Compound, Symmetry, Case, experiment, Functional, Mean atomic volume [A^3/atom]
NaLi₂H₃, "P3̄m1, no. 164", +2% strain applied along the [112̄0] axis, -, PBE, 10
Ni, "Fm3̄m, no. 225", "initial space group Fmmm, No. 69", volume 10.94 Å³/atom (diffraction), ADP (force field), 11
Sn₆S₃Se₂Te, "P4/mmm, no. 123", -, -, PET-MAD-S 1.6 (machine-learned potential), 27
TiTaNbCo₉, "P4mm, no. 99", (110) in-plane biaxial strain of +3%, -, MACE-MPA-0 (machine-learned potential), 13
CuZr, "Pm3̄m, no. 221", -, -, PBEsol, 17
Ga2AlSb3, C2221, -, -, PBEsol, 29
Sn4SiGeAs8, Pm, -, -, r2SCAN, 29
Ba₂ScTaO₆, "Amm2, no. 38", -, -, PBE, 15
Cd₆SSe₂Te₃, "Cm, no. 8", (001) in-plane biaxial strain of -0.75%, -, PBE, 32
Sr₂TiNbO₆, "P4/mmm, no. 123", (001) in-plane biaxial strain of -1.5%, -, r2SCAN, 12
Se, P3221, at 4.5 GPa, Se (P21/c) at ambient pressure: volume 30.13 Å³/atom (diffraction), PBEsol, 21
Mn₂NiGaN, "P4/mmm, no. 123", -, -, vdW-DF-cx, 11
antiperovskite Ti3InC, Pm-3m, -, -, MACE-MPA-0 (machine-learned potential), 15
InGa3As3Sb, Cm, +3% uniaxial strain along [001], -, CHGNet 0.3.0 (machine-learned potential), 27
AlB2-type ZrB₂, -, +3.6% strain applied along the [112̄0] axis, unstrained ZrB2 (P6/mmm): volume 10.18 Å³/atom (diffraction), PBEsol, 10
InGa4As5, R3m, at 2 GPa, -, PBEsol, 23
Cd2SeTe, P2, -, -, SevenNet-l3i5 (machine-learned potential), 29
2H-CuAlO₂, "P6₃/mmc, no. 194", at 10 GPa, CuAlO2 (P63/mmc) at ambient pressure: volume 9.99 Å³/atom (diffraction), PBEsol, 9
In₃GaAs₄, "P4̄3m, no. 215", -, -, vdW-DF-cx, 28
Ga₅P₃As₂, "R3m, no. 160", (0001) in-plane biaxial strain of -2.25%, -, GFN1-xTB (tight binding), 22
LaBiAl₂O₆, "I4̄2m, no. 121", -0.75% strain applied along the [100] axis, -, r2SCAN, 11
HfNb₂TiO₈, "Cmm2, no. 35", +1.5% strain applied along the [001] axis, -, PBEsol, 12
Ge₂Si₃C₅, "P3m1, no. 156", (0001) in-plane biaxial strain of -1.5%, -, PBE, 11
RuCo₂Ni₂Si₁₀, "R3m, no. 160", -3% strain applied along the [11̄00] axis, -, PET-OMat-S (machine-learned potential), 13